Calculated properties

1. CuCaO2 [Cmmm], [001] axis strained uniaxially by +1%: GGA-PBEsol volume 11.6 Å³/atom
2. Si3GeC6 [Cm], [100] axis strained uniaxially by -1.2%: r²SCAN volume 9.8 Å³/atom
3. Pd2Pt2Ba2P3 [I-4m2]: PET-MAD-S 1.6 (machine-learned potential) volume 20.3 Å³/atom
4. Ru7Cr3 [C2/m]: SevenNet-0 (machine-learned potential) volume 13.4 Å³/atom
5. Co6HfGe6 [P6/mmm]: r²SCAN volume 12.8 Å³/atom
6. Tl5Hf4Sc [P4/mmm]: PET-OMat-S (machine-learned potential) volume 22.6 Å³/atom
7. In3ZnCo8Mn4 [Pm-3m], (110) biaxial strain, ε = -0.5%: r²SCAN (remark: doubtful) volume 13.0 Å³/atom
8. AlIn4P4Sb [Imm2]: r²SCAN volume 26.2 Å³/atom
9. AsO2 (arsenic dioxide) [C2/c]: MACE-MPA-0 (machine-learned potential) volume 11.3 Å³/atom; vs observed: AsO2 (Pnma): volume = 13.63 Å³/atom (diffraction)
10. ZnHg3Se3Te [Pmm2]: GGA-PBEsol volume 28.7 Å³/atom
11. ReFe [C2/m]: GGA-PBEsol volume 12.3 Å³/atom
12. Pb4Ge7C5 [Pm]: r²SCAN volume 19.9 Å³/atom
13. In3CuAg8 [P3m1]: optB88-vdW volume 19.3 Å³/atom
14. CuLaGe [P-6m2], (0001) biaxial strain, ε = +1.5%: PBEsol+SOC volume 21.6 Å³/atom
15. W2MoSiC4 [P3m1]: GGA-PBEsol volume 11.9 Å³/atom
16. AuIn2Sb [Amm2]: GGA-PBEsol volume 25.6 Å³/atom
17. rock-salt TlCl [Fm-3m]: GAM volume 36.1 Å³/atom; vs observed: TlCl (Pm-3m): volume = 29.68 Å³/atom (diffraction)
18. Ga4Mo3 [Immm]: GGA-PBEsol volume 14.8 Å³/atom
19. WVS4 [C2/m]: HSE06+D3(BJ) volume 16.1 Å³/atom
20. KUF6 [R-3]: HSE volume 17.8 Å³/atom
21. TiZrMg2O6 [R3]: GGA-PBEsol volume 10.8 Å³/atom
22. ScPb2TaO6 [P4/mmm]: revTPSS volume 13.5 Å³/atom
23. Sr2TeSe2 [I4/mmm], at a pressure of 2 GPa: HSE volume 29.5 Å³/atom
24. NiNbTa2Zr2 [C2/m]: PET-OMat-S (machine-learned potential) volume 18.9 Å³/atom